First-principles data

| formula | space group | case | functional | remark | result | measured |
|---|---|---|---|---|---|---|
| 4H-SiC | P6<sub>3</sub>mc | Ir incorporated on the Si sublattice (Ir<sub>Si</sub>), at a hexagonal (h) Si lattice site, total spin moment 0 μB in the +1 charge state and 1 μB in the 0 charge state | DD-r2SCAN | from an extrapolated curve; such barriers missed their lab check, and real ones can be far lower | classical electron-capture energy barrier from the crossing of the configuration-coordinate curves, initial charge +1 1.34 eV | - |
| TiN(001)/m-ZrO<sub>2</sub>(010)/TiN(001) stack with 5.5 extra O atoms per nm² | - | O atom (bonded to 1 Ti at 1.98 Å and 2 Zr at 2.08 to 2.17 Å; 0.9 Å from the defect's centre; 2.0 Å into the monoclinic ZrO2(010) from the electrode's outer plane) at an O vacancy (2.0 Å into the monoclinic ZrO2(010) from the electrode's outer plane) in a stack | LAK ΔSCF on r2SCAN geometries | atoms' shifts narrowly missed their lab check; one small model of the interface; includes a wider rearrangement of the stack; atoms move off their sites; the defect has rebonded away from its first site; the shift's zero is unsure by a few tenths of an eV | O 1s CLS vs. the average BE 3–5.5 Å from the metal in defect-free m-ZrO<sub>2</sub>(010) -0.16 eV | - |
| tetragonal (P42/nmc) HfO2 with In on 6.25% of the cation sites and compensating vacancies on 1.56% of the O sites | - | stress-free, one quasi-random Hf30In2O63 cell | PBEsol | not checked against measurements; the tetragonal cell is distorted, and is tetragonal only on average | average high-frequency dielectric constant ε<sub>∞</sub> 5.11 | - |
| hydroxylated ZrO<sub>2</sub> (monoclinic) (-111), 4.5 bridging OH/nm^2 | - | reaction O-Zr(C5H5)(NMe2)2* → O-Zr(C5H5)(NMeCH2)* + HNMe2 (hydrogen transfer between ligands; following O-H* + ZrCp(NMe2)3 → O-Zr(C5H5)(NMe2)2* + HNMe2; the grafted Zr is bonded to two O of the surface), 1.33 nm² simulation cell | transition-state theory on r2SCAN+rVV10 | not checked against measurements; the products lie above the transition state | lg(k/s⁻¹) at 100 °C -13.3; lg(k/s⁻¹) at 200 °C -7.8; lg(k/s⁻¹) at 300 °C -4.1; lg(k/s⁻¹) at 400 °C -1.6 | - |
| gas-phase reaction BiH2(SH) → BiH + H2S | - | - | transition-state theory on ωB97M(2)//PBE0-D3(BJ) | not checked against measurements; the products need a change of spin | lg(k∞/s⁻¹) at T = 200 °C -0.7; lg(k∞/s⁻¹) at T = 300 °C 1.8; lg(k∞/s⁻¹) at T = 400 °C 3.5 | - |
| reaction Mo((CH3)3CN)2(N(CH3)2)2* → Mo(CH3C(CH2)(CH3)N)((CH3)3CN)(N(CH3)2)2* + H* on Mo(110) precovered with 9.1 NH per nm² | - | periodic surface cell of 1.75 square nanometres | harmonic transition-state theory on optB88-vdW//rev-vdW-DF2 | the same calculation in rev-vdW-DF2 missed its lab check on clean surfaces' barriers; the layer rearranges into a higher form than its reference, and a lower one may exist; getting through the layer probably has a higher barrier; may be too fast, as any rise to the separated fragments isn't counted | log10 of the reactive sticking probability at 300 °C, assuming no blocking by the layer -7.2 | - |
| tetragonal Ga3 Ta5 | I4/mcm | - | r2SCAN | - | unit-cell edge length a 10.207 Å; c-axis length 5.096 Å | a = 10.22, c = 5.112 Å (single crystal, 293 K, single-crystal X-ray diffraction) |
| Nb4C3 | Pm-3m | - | rev-vdW-DF2 | not checked against measurements; has imaginary modes | formation enthalpy -0.5 eV atom⁻¹ | - |
| alpha-Al<sub>2</sub>O<sub>3</sub> | R-3c | interstitial Na (Na<sub>i</sub>), direction-averaged, defect charge +1, carrier-phonon scattering not included | PBEsol (partly with r2SCAN force constants) + T-matrix and Boltzmann transport | the same calculation in r2SCAN missed its lab check on dopants that give free carriers; the defect's scattering is probably a little low | n<sub>defect</sub> for a 10% reduction in κ<sub>L</sub> at 300 K 6.6e+19 per cm³ | - |
| cleavage of the Y–O bond by aqueous HF<sub>2</sub>⁻ in the YCl<sub>2</sub>(H<sub>2</sub>O)-OY(OH)<sub>2</sub>(H<sub>2</sub>O) cluster model of Y<sub>2</sub>O<sub>3</sub> | - | 1 M etchant, 3 more waters treated explicitly, bond from the metal to the incoming group forms first | r2SCAN-D4/SMD//B3LYP-D4 | this method missed its lab check; the metal has fewer neighbors than in many solids, so may react far more easily than its film; the metal may hold too few waters; ωB97M-V's barriers on metals are below measured ones; forms with a further bridge, which can be much lower, were left out | effective activation Gibbs energy at 25 °C (maximum rise above the lowest preceding minimum, reactants included) 45.7 kJ/mol; log10 of the pseudo-first-order Eyring rate constant per bond in s⁻¹ at 25 °C and 1 mol/L etchant 4.8 | - |
| gas-phase silylation Ru(C2H5)Cp(CO)2 + SiHCl3 → Ru(SiCl3)Cp(CO)2 + C2H6 | - | - | PW6B95-D3(BJ)//ωB97X-D3(BJ) | not checked against measurements; part of the path wasn't followed, so the barrier may be higher | enthalpy of the singlet transition state relative to the separated reactants at 298 K 145.0 kJ/mol | - |
| bare Ag(111) | - | ordered monolayer of the phosphonic acid C8H19O3P (R-PO(OH)2 → RPO3H* + ½ H2, R = octyl), 3.97 molecules per nm², 2 per cell | BEEF-vdW on rev-vdW-DF2 geometries | this kind of calculation missed its lab check; such changes were mostly too negative | WF shift vs. uncoated substrate -0.36 eV | - |
| zinc-blende GaSb | F-43m | Cr incorporated on the Ga sublattice (Cr<sub>Ga</sub>) | r2SCAN+rVV10 | - | Bader charge on Cr for defect charge state q = 0 0.76 e; Bader charge on Cr for defect charge state q = -1 0.69 e | - |
| Si (Fd-3m) with Sb on 1.56% of the Si sites (7.7×10²⁰ cm⁻³) | - | periodic array of neutral dopants, at the undoped r2SCAN lattice, no spin-orbit coupling | HSE06 on r2SCAN geometries | not checked against measurements | Fermi level relative to the conduction band minimum 0.238 eV | - |
| amorphous In-Zn-O with In:Zn = 1:3 | - | O atom (bonded to 4 Zn; to 3 Zn without the defect; 2.55 Å from the defect) at an O vacancy holding one H (charge -1; as H on metal; the missing O was bonded to 1 In and 3 Zn; nearest metals Zn at 1.5 Å, Zn at 1.8 Å, In at 2.0 Å, Zn at 2.5 Å and Zn at 3.1 Å) | r2SCAN | such values missed their lab check; a learned potential made the glass; it may ionize in a larger cell; metals trap two of the electrons, and in HSE06 such forms are almost never as stable as charge +1 | ¹⁷O quadrupole coupling C_Q (eQV_zz/h) 3.94 MHz; quadrupolar asymmetry parameter η<sub>Q</sub> 0.39 | - |
| SrPd4B | Pnma | r2SCAN structure, axes b < a < c | r2SCAN | - | ballistic conductance per unit area across the (001) plane 0.225 ×10¹⁵ S/m²; ballistic conductance per unit area across the (100) plane 0.413 ×10¹⁵ S/m²; ballistic conductance per unit area across the (010) plane 0.284 ×10¹⁵ S/m²; ballistic conductance per unit area across the (110) plane 0.342 ×10¹⁵ S/m²; ballistic conductance per unit area across the (101) plane 0.378 ×10¹⁵ S/m²; ballistic conductance per unit area across the (011) plane 0.276 ×10¹⁵ S/m² | - |
| amorphous HfO2 with 6.7 OH per nm² | - | reaction SiMe(NMe2)3 → SiMe(NMe2)2* + NMe2* (SiMe(NMe2)3 = tris(dimethylamino)(methyl)silane), 1.19 nm² cell, gas at 10 Pa | transition-state theory on HSE06-D3(BJ)//r2SCAN+rVV10 | r2SCAN+rVV10 missed its lab check on sticking probabilities; one patch of a glass that a learned potential made; with estimated vibrations | log10(k/s⁻¹) from the adsorbed state at 250 °C -4.1 | - |
| 4H-SiC (P63mc) doped with tin to 1.3×10²¹ cm⁻³ (2.78% of the silicon sites) | - | r2SCAN cell dimensions of the dopant-free crystal, periodic neutral dopants, h site 4-fold coordinated by C, local point group 3m, spin-orbit effects excluded | TASK on r2SCAN geometries | not checked against measurements; another form is close in energy, and other methods may prefer it | VBM shift upon doping, with host-core alignment 0.032 eV; fraction of spectral weight preserved at the valence band edge 92 %; atom-projected weight of Sn at the valence band edge E<sub>V</sub> 3.4 %; CBM shift upon doping, with host-core alignment 0.018 eV; spectral weight retained by the conduction band edge 98 %; proportion of the CBM wavefunction residing on Sn 2.4 % | - |
| polar orthorhombic (Pca21) Hf<sub>0.5</sub>Zr<sub>0.5</sub>O<sub>2</sub> with Ti on 3.12% of the cation sites | - | at zero stress, single quasirandom Zr<sub>16</sub>Hf<sub>15</sub>TiO<sub>64</sub> supercell without domain walls, tensor axes: 1 long axis, 3 along P (P = 0 in fluorite) | PBEsol | not checked against measurements | second-order elastic constant C44 85 GPa; second-order elastic constant C55 85 GPa; second-order elastic constant C66 125 GPa | - |
| an intermediate of the gas-phase ligand exchange Ti(CH3)Cl3 + BH3 → TiH(CH3)Cl2 + BH2Cl | - | singlet, with both the old and the new bonds | PW6B95-D3(BJ)//ωB97X-D3(BJ) | not checked against measurements | ΔH_298 with respect to the isolated reactants -73.0 kJ/mol | - |
| Σ7 (0001) twist grain boundary in hcp Re | - | - | r2SCAN | this method missed its lab check | GBE 0.88 J m⁻²; excess volume per unit area 0.06 Å | - |
| quartz (SiO<sub>2</sub>) | P3<sub>2</sub>21 | pair made of interstitial F and interstitial H (F<sub>i</sub>–H<sub>i</sub>), charge -1, spin 1/2, about C1 symmetry, nucleus: Si with 4 O at 1.66 to 1.72 Å and 1 F at 1.70 Å, 2.18 Å from the atom with the most spin | PBEsol on HSE06 geometries | this charge is never the stable one | spin-up minus spin-down electron count in the atom's Voronoi cell 0.004 electrons | - |
| the gas-phase dissociative ionization e⁻ + ZnCp2 → ZnCp⁺ + Cp + 2 e⁻ | - | - | ωB97M-V//ωB97X-D3(BJ) | not checked against measurements | reaction threshold energy from thermochemistry at 0 K 9.97 eV | - |
| loss of one Cl atom from adsorbed SiH<sub>2</sub>Cl to the Rh(211) surface, leaving SiH<sub>2</sub>* and Cl* | - | - | harmonic transition-state theory on RPBE//rev-vdW-DF2 | - | log10 of the reverse rate constant in s⁻¹ at 300 °C, per site at unit coverages 7.4 | - |